formula & space group & system & method & remark & magnetic moment per atom [μ_B/atom] & experimental value \\
\hline
CoCuAl & P21/m & (100) surface, 3.8 Å film & r²SCAN+rVV10 & - & 0.6 & - \\
cubic chromium nickel sulfide (CrNi$_3$S$_4$) & P$\bar{4}$3m, no. 215 & - & OFR2 & - & 0.2 & - \\
Ru3Co & P63/mmc & (10-10) surface, 9.1 Å film & DFT (r2SCAN) & - & 0.6 & - \\
tetragonal USbSe & P4/nmm, no. 129 & - & hybrid DFT (HSE06) & - & 0.9 & saturation moment per atom = 0.56 μB (5 K, spontaneous moment from easy-axis magnetisation) \\
(100)-oriented tetragonal intermetallic Sc$_6$RuCo surface & I4/mmm, no. 139 & 4.4 Å film & hybrid DFT (HSE06) & - & 0.3 & - \\
(110)-oriented tetragonal intermetallic Sc$_4$FeZn$_3$ surface & P4/mmm, no. 123 & 11.3 Å film & DFT (r2SCAN) & - & 0.1 & - \\
(001)-oriented orthorhombic thallium nickelate surface & Pnma, no. 62 & 5.2 Å film & HISS & - & 0.2 & - \\
OsO2Cl2 & I4/mmm & - & HSE06+D3(BJ) & - & 0.2 & - \\
Ru2RhCo3 & P3m1 & (11-20) surface, 6.6 Å film & DFT (r2SCAN) & - & 1.2 & - \\
cubic intermetallic HfRuFeGa & F$\bar{4}$3m, no. 216 & - & DFT (r2SCAN) & - & 0.2 & - \\
(110)-oriented tetragonal intermetallic CoPt$_3$ surface & P4/mmm, no. 123 & 7.7 Å film & mTASK & doubtful & 0.7 & - \\
(110)-oriented monoclinic intermetallic Co$_7$Ga$_3$ surface & C2/m, no. 12 & 7.6 Å film & DFT (r2SCAN) & - & 1.2 & - \\
MnFe2Co3 & Cmmm & - & DFT (r2SCAN) & - & 2.3 & - \\
tetragonal intermetallic Ru$_4$FeGa$_5$ & P4/mmm, no. 123 & - & DFT (r2SCAN) & - & 0.3 & - \\
tetragonal intermetallic IrRh$_2$Co$_5$ & I4/mmm, no. 139 & - & BEEF-vdW & - & 1.2 & - \\
(100)-oriented tetragonal neptunium diarsenide surface & P4/nmm, no. 129 & 3.9 Å film & hybrid DFT (HSE06) & - & 1.1 & - \\